{"formula": "cubic tin(IV) oxide", "sg": "Pa-3", "case": "uniaxially strained by -0.5% along [111]", "experiment": "unstrained SnO2 (tetragonal, P42/mnm): band gap 3.6 eV", "xc": "HSE06", "computed band gap [eV]": 2.69}
{"formula": "Nb6MoZn", "sg": "I4/mmm", "xc": "HSE06", "computed band gap [eV]": 0.00}
{"formula": "RbKPdBr4", "sg": "Pmmm", "case": "at 6 GPa", "xc": "PBEsol+DMFT", "computed band gap [eV]": 1.07}
{"formula": "wurtzite BeO", "sg": "P63mc", "case": "+2% uniaxial strain along [1-100], other dimensions held", "experiment": "unstrained BeO (wurtzite, P63mc): band gap 10.6 eV", "xc": "HSE06", "computed band gap [eV]": 9.33}
{"formula": "Y2PbSnO6", "sg": "R-3", "case": "in the unit cell of La2PbSnO6", "xc": "r2SCAN", "computed band gap [eV]": 3.22}
{"formula": "K2CuIrH6", "sg": "P-3m1", "xc": "TASK", "computed band gap [eV]": 2.79}
{"formula": "KCuI2", "sg": "I-42d", "xc": "rev-vdW-DF2", "remark": "doubtful: it relaxed to a cell whose proportions differ from the given one's by over 8%", "computed band gap [eV]": 1.34}
{"formula": "MgScTi", "sg": "P3m1", "case": "on the lattice of MgScZr", "xc": "HSE06", "computed band gap [eV]": 0.00}
{"formula": "ZrRuRhGa", "sg": "F-43m", "xc": "TPSS", "computed band gap [eV]": 0.00}
{"formula": "Au2HgSnS3Te", "sg": "Cm", "xc": "r2SCAN+SOC", "computed band gap [eV]": 0.00}
{"formula": "Au2Zn4GeSi", "sg": "P-6m2", "xc": "HSE06", "computed band gap [eV]": 0.00}
{"formula": "MnFe2ZnN", "sg": "P4/mmm", "case": "+2% equibiaxial strain in (110), other strain components zero", "xc": "PBEsol+DMFT", "computed band gap [eV]": 0.00}
{"formula": "TaCu3", "sg": "Fm-3m", "xc": "HSE06", "computed band gap [eV]": 0.00}
{"formula": "ReWSe2Te2", "sg": "P3m1", "xc": "HSE06", "computed band gap [eV]": 0.00}
{"formula": "CdLa3O", "sg": "Pm-3m", "case": "under uniaxial strain of +2% in the [110] direction, other dimensions fixed", "xc": "PBEsol", "computed band gap [eV]": 0.00}
{"formula": "K3LuTa2O8", "sg": "P-3m1", "case": "in the unit cell of K3LuV2O8", "xc": "LDA", "computed band gap [eV]": 4.28}
{"formula": "Bi2In2S5O", "sg": "P1", "case": "-2.25% biaxial strain in the (010) plane, other dimensions held", "xc": "DD-PBE0", "computed band gap [eV]": 1.88}
{"formula": "WPtCu", "sg": "P4/nmm", "xc": "HISS+SOC", "computed band gap [eV]": 0.00}
{"formula": "MgHfPtZn", "sg": "F-43m", "xc": "HSE12s", "computed band gap [eV]": 0.00}
{"formula": "WNi3Ga2", "sg": "P4/mmm", "xc": "TPSS", "computed band gap [eV]": 0.00}
{"formula": "BaIrRhB2", "sg": "I-4m2", "xc": "r2SCAN-L", "computed band gap [eV]": 0.00}
{"formula": "In2AlN3", "sg": "P3m1", "case": "-3% biaxial strain in the (0001) plane, other dimensions held", "xc": "rMGGAC", "computed band gap [eV]": 0.92}
{"formula": "Ti2NbSi2", "sg": "P4/mbm", "case": "under uniaxial strain of +3% in the [110] direction, other dimensions fixed", "xc": "HSE12s+SOC", "computed band gap [eV]": 0.00}
{"formula": "CdCN2 (cadmium carbodiimide)", "sg": "R-3m", "case": "+1% (0001) biaxial strain", "xc": "rev-vdW-DF2", "computed band gap [eV]": 2.16}
{"formula": "LiAuO2", "sg": "Cmcm", "xc": "HSE06", "computed band gap [eV]": 2.57}
{"formula": "RuIrGa2", "sg": "P4/mmm", "xc": "MS1", "computed band gap [eV]": 0.00}
{"formula": "Ni3PtSi8", "sg": "Pm-3m", "xc": "HSE06", "computed band gap [eV]": 0.00}
{"formula": "HfSnGe2O8", "sg": "Cmmm", "xc": "r2SCAN", "computed band gap [eV]": 2.56}
{"formula": "rock-salt gallium mononitride", "sg": "Fm-3m", "case": "-2% (111) biaxial strain", "experiment": "unstrained GaN (P63mc): band gap 3.39 eV (bulk)", "xc": "HSE06", "computed band gap [eV]": 2.11}
{"formula": "AgBr3", "sg": "R-3m", "xc": "PBEsol", "remark": "doubtful: the gap is so narrow that the bands may be crossed or inverted", "computed band gap [eV]": 0.05}
{"formula": "MgAgZn", "sg": "P-6m2", "xc": "r2SCAN", "computed band gap [eV]": 0.00}
{"formula": "TaNi5", "sg": "P-62m", "case": "on the lattice of VNi5", "xc": "vdW-DF-cx", "computed band gap [eV]": 0.00}